Computed values

compound & space group & system & theory & remark & result & lab value \\
\hline
A-type Y$_2$O$_3$ & P$\bar{3}$m1, No. 164 & uniaxial strain ε = -3% along [11$\bar{2}$0] & PBEsol & - & volume 13.2 Å³ per atom & unstrained Y2O3 (Ia-3): volume 15.07 Å³/atom (298 K, diffraction) \\
Ce$_4$Pt$_3$GeIn$_2$ & Amm2, No. 38 & - & r2SCAN & - & lowest optical phonon at the zone centre (negative if imaginary) 56.24 cm⁻¹ & - \\
MgYPd$_4$SnPb & C2/m, No. 12 & under 10 GPa & PBEsol & - & density of states within about 0.4 eV of the Fermi level 0.403 states/eV per atom & - \\
CuCN & P6mm, No. 183 & - & PBEsol & - & electron effective mass 0.29 electron masses & - \\
IrAsF$_6$ & R$\bar{3}$, No. 148 & - & mBEEF & - & hole mass (harmonic mean over directions) 2.845 m_e & - \\
ordered BaAl$_{1.5}$Ga$_{0.5}$Se$_4$ & Pm, No. 6 & - & N12 & - & electron effective mass 0.56 electron masses & - \\
TiPo & P6$_3$/mmc, No. 194 & - & HSE06 & - & volume 22.8 Å³ per atom & volume 22.66 Å³/atom (diffraction) \\
Ta-Ru-Cu compound Ta$_8$Ru$_3$Cu & P4/mmm, No. 123 & - & BEEF-vdW & - & volume 16.7 Å³ per atom & - \\
cadmium beryllium selenide Cd$_3$Be$_2$Se$_5$ & Imm2, No. 44 & - & PBEsol & - & electron effective mass 0.13 electron masses & - \\
AgGaSe2 & P42/m & - & HSE06 & - & onset of strong absorption (10 per μm) 4.055 eV; reflectance at 589 nm 12.95 %; refractive index at 589 nm 2.124; extinction coefficient at 589 nm 0.000; refractive index at 193 nm 2.210; extinction coefficient at 193 nm 1.616 & AgGaSe2 (chalcopyrite, I-42d): refractive index 2.6 (mid-infrared) \\
SnGe$_2$STe$_2$ & P$\bar{3}$m1, No. 164 & - & HSE06 & - & density of states within about 0.2 eV of the Fermi level 0.010 states/eV per atom & - \\
scandium tungsten oxide Sc$_6$WO$_{12}$ & R$\bar{3}$, No. 148 & +1.2% biaxial strain parallel to (0001) & r2SCAN & - & energy relative to the unstrained cell 2.951 meV/atom; mean in-plane stress, positive in tension 3.734 GPa & - \\
Cu3VS4 & I-42m & - & PET-OMAD-S (machine-learned potential) & - & shear modulus (Hill average) 19.29 GPa; Young's modulus (Hill average) 54.16 GPa; elastic constant C11 112.6 GPa; elastic constant C12 86.35 GPa; elastic constant C13 84.34 GPa; elastic constant C33 110.9 GPa & - \\
Cu3CS4 & I-42m & -0.5% uniaxial strain along [001] & r²SCAN+D3(BJ)-ATM & doubtful: the average over energy may be far from the value at the Fermi level itself, and can even change the other way & density of states within about 0.2 eV of the Fermi level 0.620 states/eV per atom & - \\
europium strontium titanium oxide EuSrTi$_2$O$_6$ & I$\bar{4}$2m, No. 121 & under 2 GPa & PBEsol & - & density of states within about 0.2 eV of the Fermi level 1.054 states/eV per atom; spin polarisation near the Fermi level 86.81 %; largest spin moment on one atom 6.428 μB & - \\
ordered Cd$_{0.25}$Mg$_{0.75}$S$_{0.625}$Te$_{0.375}$ & P3m1, No. 156 & -1% biaxial strain parallel to (0001) & r²SCAN+rVV10 & - & calculated smallest direct gap 0.883 eV & - \\
Co-Ni-Pd compound CoNi$_2$Pd$_3$ & R32, No. 155 & - & rev-vdW-DF2 & - & magnetic moment 0.72 μB per atom & - \\
silver indium antimonide Ag$_6$InSb & I4/mmm, No. 139 & - & PBEsol & - & bulk modulus 96 GPa & - \\
Fe-Co-Zn compound FeCo$_3$Zn$_4$ & P4/mmm, No. 123 & -3% biaxial strain parallel to (001) & r2SCAN & doubtful: the run may have ended in a false, metastable or unconverged electronic or spin state & magnetic moment 0.92 μB per atom & - \\
Co-Ag-Ru compound Co$_2$Ag$_2$Ru & I4mm, No. 107 & - & r2SCAN & doubtful: it relaxed to a cell whose proportions differ from the given one's by over 8% & volume 14.3 Å³ per atom & - \\
Si3CSe8 & C2 & - & PBEsol+D3(BJ) & doubtful: it includes the strain energy of another functional's geometry & formation energy 0.05 eV per atom & - \\
Ce-La-Cd-Pb compound CeLaCd$_3$Pb$_3$ & P$\bar{4}$m2, No. 115 & +1.2% biaxial strain parallel to (100) & r2SCAN & - & density of states within about 0.2 eV of the Fermi level 1.072 states/eV per atom; energy relative to the unstrained cell 1.865 meV/atom; mean in-plane stress, positive in tension 0.949 GPa & - \\
Y-Zr-Rh compound Y$_3$ZrRh$_4$ & P4/mmm, No. 123 & +2% biaxial strain parallel to (001), zero out-of-plane strain & r2SCAN & - & mean in-plane stress, positive in tension 5.386 GPa & - \\
LaCoO3 & Imma & - & WC & - & magnetic moment 0.26 μB per atom & LaCoO3 (perovskite, pseudocubic): saturation moment per atom 0.7 μB (10 K, per Co, at 25 kOe in plane; epitaxial film, tensile-strained on SrTiO3/Si(100), SQUID magnetometry) \\